Computed values

PBE predicts that cubic AgBa2Sb [Fm-3m] (-0.5% biaxial strain in the (110) plane) (remark: without LO-TO splitting) has a highest zone-center phonon frequency of 90 cm-1. PBE gives MnP-type PtGe [Pnma] (remark: without LO-TO splitting) a highest zone-center phonon frequency of 242 cm-1. PET-MAD-S 1.6 (machine-learned potential) predicts that hexagonal HfN [P63/mmc] (remark: without LO-TO splitting) has a highest zone-center phonon frequency of 631 cm-1. MACE-MPA-0 (machine-learned potential) predicts that trigonal Ge3Zr2HfO9 [P-3m1] (remark: without LO-TO splitting) has a highest zone-center phonon frequency of 877 cm-1. Experimentally, MoSSe (Janus 2H-type monolayer, P3m1) has a highest zone-centre phonon of 444 cm⁻¹ (monolayer, 10 K, Raman). rVV10 predicts that trigonal MoSSe [P3m1] (remark: without LO-TO splitting) has a highest zone-center phonon frequency of 359 cm-1. MACE-MPA-0 (machine-learned potential) predicts that orthorhombic VWO4 [Cmmm] (remark: doubtful: it relaxed to a cell whose proportions differ from the given one's by over 8%; without LO-TO splitting) has a highest zone-center phonon frequency of 786 cm-1. Experimentally, WS2 (P63/mmc) has a highest zone-centre phonon of 438 cm⁻¹ (at 300 K, by infrared reflectance, on a pressed pellet). PBE+D3(BJ) gives hexagonal WS2 [P63/mmc] (+1% biaxial strain in the (0001) plane) (remark: without LO-TO splitting) a highest zone-center phonon frequency of 434 cm-1. PBEsol gives tetragonal GaBa2SbO6 [P4/mmm] (remark: without LO-TO splitting) a highest zone-center phonon frequency of 648 cm-1. BLYP gives Ta3Ga [Pm-3n] (remark: without LO-TO splitting) a highest zone-center phonon frequency of 208 cm-1. PET-OMat-S+D3(BJ) (machine-learned potential) gives CuPt-ordered AlGaAs2 (-1.5% uniaxial strain along [0001]) (remark: without LO-TO splitting) a highest zone-center phonon frequency of 369 cm-1. SevenNet-0 (machine-learned potential) gives WC-type MoN [P-6m2] (remark: without LO-TO splitting) a highest zone-center phonon frequency of 374 cm-1. PBEsol predicts that Mg4Se3Te [P3m1] (remark: without LO-TO splitting) has a highest zone-center phonon frequency of 316 cm-1. MACE-MPA-0 (machine-learned potential) gives orthorhombic Sn4PbBa3O12 [Pmm2] (remark: without LO-TO splitting) a highest zone-center phonon frequency of 682 cm-1. PBEsol predicts that a two-dimensional crystal of MoTe2 (remark: without LO-TO splitting) has a highest zone-center phonon frequency of 295 cm-1. r2SCAN gives tetragonal NbLaC2 [P4/mmm] (remark: without LO-TO splitting) a highest zone-center phonon frequency of 578 cm-1. LDA gives trigonal AlInPAs [P3m1] (+1% biaxial strain in the (0001) plane) (remark: without LO-TO splitting) a highest zone-center phonon frequency of 413 cm-1.